Simulation summary

[PBE+U] Sc3CrO6 [R-3] (remark: without LO-TO splitting): highest optical phonon frequency at Γ = 664 cm⁻¹
[RPBE] tiemannite (mercuric selenide) (remark: without LO-TO splitting): highest optical phonon frequency at Γ = 98 cm⁻¹ [experiment: highest zone-centre phonon 133 cm⁻¹ (90 K, Raman scattering)]
[vdW-DF3-opt2] Ta2AlC MAX phase (remark: without LO-TO splitting): highest optical phonon frequency at Γ = 668 cm⁻¹
[LAK] geikielite (magnesium metatitanate) (remark: without LO-TO splitting): highest optical phonon frequency at Γ = 715 cm⁻¹ [experiment: highest zone-centre phonon 714 cm⁻¹ (powder, 293 K, Raman spectroscopy)]
[revPBE+D3] scheelite calcium tungsten oxide (remark: without LO-TO splitting): highest optical phonon frequency at Γ = 899 cm⁻¹ [experiment: highest zone-centre phonon 912 cm⁻¹ (scheelite, quoted from earlier observation)]
[optB88-vdW] cubic spinel zinc gallate (remark: without LO-TO splitting): highest optical phonon frequency at Γ = 671 cm⁻¹ [experiment: highest zone-centre phonon 706 cm⁻¹ (powder, Raman)]
[AM05] zinc-blende boron arsenide (remark: without LO-TO splitting): highest optical phonon frequency at Γ = 691 cm⁻¹ [experiment: highest zone-centre phonon 698 cm⁻¹ (zinc blende, single crystal, 294 K, Raman spectroscopy)]
[HSEsol] wurtzite cadmium sulphide [P6_3mc] (remark: without LO-TO splitting): highest optical phonon frequency at Γ = 306 cm⁻¹ [experiment: CdS (F-43m): highest zone-centre phonon 246 cm⁻¹ (film, 4.1 nm, 100 K, in situ resonant Raman)]
[PET-MAD, harmonic, on a structure that the potential relaxed and DFT didn't] rock-salt tin(II) telluride [Fm-3m] (remark: too near zero to be told from an imaginary frequency; without LO-TO splitting): highest optical phonon frequency at Γ = 7 cm⁻¹ [experiment: zone-centre TO phonon 3.2 meV (rock salt, 4 K)]
[r2SCAN+D3] inverse spinel magnesium ferrite [Imma] (remark: D3 may have made this false; without LO-TO splitting): highest optical phonon frequency at Γ = 687 cm⁻¹
[MS2] tantalum(V) nitride [Cmcm] (remark: without LO-TO splitting): highest optical phonon frequency at Γ = 898 cm⁻¹ [experiment: Ta3N5 (orthorhombic Ta3N5, Cmcm): highest zone-centre phonon 910 cm⁻¹ (film, 300 K, Raman spectroscopy)]
[r2SCAN+D3] wurtzite aluminum nitride (remark: without LO-TO splitting): highest optical phonon frequency at Γ = 747 cm⁻¹ [experiment: AlN (F-43m): highest zone-centre phonon 646 cm⁻¹ (film, infrared spectroscopic ellipsometry)]
[vdW-DF-cx] pyrophanite (manganese(II) titanate) [R-3] (remark: without LO-TO splitting): highest optical phonon frequency at Γ = 632 cm⁻¹ [experiment: highest zone-centre phonon 684 cm⁻¹ (ilmenite, ceramic, 300 K, Raman spectroscopy)]
[PBEsol] villiaumite (sodium fluoride) (remark: without LO-TO splitting): highest optical phonon frequency at Γ = 240 cm⁻¹ [experiment: highest zone-centre phonon 250.5 cm⁻¹]
[PBE] PbFCl-type bismuth oxide bromide (remark: it relaxed far from the starting structure; without LO-TO splitting): highest optical phonon frequency at Γ = 464 cm⁻¹
[RPBE] B2 cesium iodide (remark: without LO-TO splitting): highest optical phonon frequency at Γ = 31 cm⁻¹ [experiment: highest zone-centre phonon 63.71 cm⁻¹ (measured phonon dispersion)]